First-principles data

Crystal & Symmetry & Method & Highest phonon frequency [cm-1] & Mean phonon frequency [cm-1] & Debye temperature of the mean phonon frequency [K] & Widest phonon gap [cm-1] & Zero point energy [meV/atom] & Isochoric specific heat at 298 K [J/(g K)] & experiment \\
\hline
BaZrO3 & I4/mcm & r2SCAN & 799 & 279 & 536 & 148 & 51.9 & 0.377 & BaZrO3 (Pm-3m): Debye temperature 544 K (from elastic constants, ultrasonic pulse echo) \\